DFT results

We ran LDA on cubic dimagnesium silicide and found that its polycrystalline P-wave velocity is 7.742 km/s, its polycrystalline shear wave velocity is 4.856 km/s and its Debye temperature from elastic constants is 582.4 K. In experiments on it, the Debye temperature is 578 K (from elastic constants, from measured elastic constants).

When SnSi4C5 (space group No. 160) is calculated with PET-OMAD-S (machine-learned potential), the mean atomic volume is 11.4 Å3/atom.

We ran PBEsol on Ta3Nb4N7 (space group No. 12) (external pressure of 6 GPa) and found that its electronic DOS in a window of about ±0.4 eV centered on the Fermi energy is 0.379 states/eV per atom.

When PtNiSi2 (space group Pmn21) (-3.6% biaxial strain in the (010) plane) is calculated with PBE, the mean atomic volume is 13.4 Å3/atom.